Task: estimate the r2SCAN result for Ir₆Pt₂B₈IBr₂ (space group No. 2).
Answer: density 8.60 g/cm³, signed distance to the hull of all other phases (positive above) 56 meV per atom, crystal binding energy relative to isolated atoms 5.90 eV per atom and N(EF) 0.10 per eV per atom

Task: estimate the r2SCAN result for KCu₂NiO₆ (space group No. 63).
Answer: calculated band-gap energy 0.00 eV

Task: estimate the HSE06 result for GeSi₃₅C₃₆ (space group No. 156).
Answer: calculated band-gap energy 3.12 eV

Task: estimate the r2SCAN+rVV10 result for BaLuGaO₂S₂ (space group No. 62).
Answer: density 5.54 g/cm³, signed distance to the hull of all other phases (positive above) 180 meV per atom and crystal binding energy relative to isolated atoms 5.50 eV per atom

Q: What does r2SCAN give for orthorhombic strontium plumbate?
A: The formation energy per atom is -1.93 eV per atom.
Measurements on SrPbO3 (Pnma) find a formation enthalpy of -949.4 kJ/mol, or -1.968 eV/atom (powder, 298.15 K, isoperibol solution calorimetry in 6M HCl).

Q: What does r2SCAN+rVV10 give for K2SeCl4 (space group I4/mmm)?
A: The shear modulus is 10 GPa and the Young's modulus is 24 GPa.

Q: What does r2SCAN give for HfZr₃N (space group No. 31)?
A: The shear modulus is 64 GPa and the Young's modulus is 165 GPa.

Q: What does r2SCAN give for Ba₅O₄ (space group No. 87)?
A: The mean atomic volume is 24.3 Å3/atom.

Task: estimate the r2SCAN result for the (112) surface of LaCoGe₃ (space group No. 107) (no spin).
Answer: surface energy per unit area 1.09 J/m2

Q: What does r2SCAN+rVV10 give for rutile MgF2 (space group P42/mnm)?
A: The density is 3.21 g/cm³, the signed distance to the hull of all other phases (positive above) is -3810 meV per atom and the crystal binding energy relative to isolated atoms is 5.07 eV per atom.
Experimentally, it has a density of 3.15 g/cm³ (sellaite, specific gravity) and a cohesive energy of 363.7 kcal/mol (298 K).

Q: What does r2SCAN give for Sr2CdS3 (space group P-3m1)?
A: The mean atomic volume is 24.9 Å3/atom.

Task: estimate the r2SCAN result for BaCo3N2 (space group P-3m1).
Answer: calculated band-gap energy 0.00 eV

Task: estimate the r2SCAN result for NiTaWO₆ (space group No. 102).
Answer: formation energy per atom -2.32 eV per atom

Q: What does r2SCAN give for the (011̄1) surface of Ag₂ScS₂Cl (space group No. 164) (remark: perhaps lowered by a distortion)?
A: The surface energy per unit area is 0.31 J/m2.

Task: estimate the r2SCAN+rVV10 result for the (0001) surface of GaSiTe (space group No. 166).
Answer: IP 5.31 eV

Q: What does RPBE against the same mixture relaxed again give for Sr3Y8CuF32 (space group Cm) (compare: mixture)?
A: The E_RPBE(compound) − E_RPBE(competing-phase mixture) is 25 meV per atom.

Q: What does r2SCAN give for Ta₃PtGe₂C (space group No. 227)?
A: The density is 14.61 g/cm³, the signed distance to the hull of all other phases (positive above) is 97 meV per atom, the crystal binding energy relative to isolated atoms is 6.87 eV per atom and the N(EF) is 0.37 per eV per atom.

Q: What does r2SCANh give for RbCa7W7ReO32 (space group P-4)?
A: The mean atomic volume is 13.5 Å3/atom.

Task: estimate the r2SCAN result for Y₂Bi₂O₇ (space group No. 20).
Answer: density 7.45 g/cm³, signed distance to the hull of all other phases (positive above) 3 meV per atom and crystal binding energy relative to isolated atoms 5.34 eV per atom

Task: estimate the HSE06 result for Gd₂YMg₂Si₃O₁₁N (space group No. 82).
Answer: calculated smallest valence-to-conduction band separation at the same k-point 3.77 eV and calculated E_gap with SO coupling 3.73 eV

Task: estimate the r2SCAN result for Hf₃SnO₈ (space group No. 13).
Answer: mean atomic volume 12.2 Å3/atom

Task: estimate the r2SCAN+rVV10 result for Mg₂₂SnTe₂₄ (space group No. 1).
Answer: bulk modulus B0 35 GPa

Q: What does r2SCAN give for the (11-1) surface of BaCaH4 (space group P21/m)?
A: The surface energy per unit area is 0.39 J/m2.

Task: estimate the r2SCAN result for Mg2Sc7InTiTe14Se2 (space group R3m).
Answer: density 4.90 g/cm³, signed distance to the hull of all other phases (positive above) 21 meV per atom and crystal binding energy relative to isolated atoms 4.06 eV per atom